rock-salt indium nitride (Fm-3m) by PET-OMAD-S (machine-learned potential) → average volume per atom 12.6 Å³/atom; vs experiment: InN (P63mc): volume = 15.39 Å³/atom (diffraction)
wurtzite gallium antimonide (P6<sub>3</sub>mc) by r²SCAN+D4 → average volume per atom 28.4 Å³/atom
Mg2Zn2Sn3GeO12 (R3) by rigid-ion Morse (force field) → average volume per atom 11.0 Å³/atom
cubic boron phosphide by PBE+rVV10L → average volume per atom 11.7 Å³/atom; vs experiment: volume = 11.77 Å³/atom (diffraction)
tantalum diselenide (TaSe<sub>2</sub>) (P6<sub>3</sub>/mmc) by PBE+D3(BJ) → average volume per atom 21.4 Å³/atom; vs experiment: volume = 21.58 Å³/atom (diffraction)
Hf2Ti2N4Br3Cl (Pm) by PBE+D3(BJ) → average volume per atom 19.2 Å³/atom
Cd<sub>4</sub>S<sub>3</sub>Se (P-43m) by Stillinger-Weber (force field) → average volume per atom 25.5 Å³/atom
vanadium tin silicide (V<sub>6</sub>SnSi) (Pm-3) by GGA-PBE → average volume per atom 14.1 Å³/atom
fcc platinum by PW91 → average volume per atom 15.7 Å³/atom; vs experiment: volume = 15.08 Å³/atom (diffraction)
RuSi2 (Fm-3m) by GGA-PBE → average volume per atom 15.3 Å³/atom
wurtzite copper(I) chloride by GGA-PBE → average volume per atom 20.1 Å³/atom; vs experiment: volume = 21.25 Å³/atom (diffraction)
In3GaO6 (R3) by GGA-PBE → average volume per atom 12.4 Å³/atom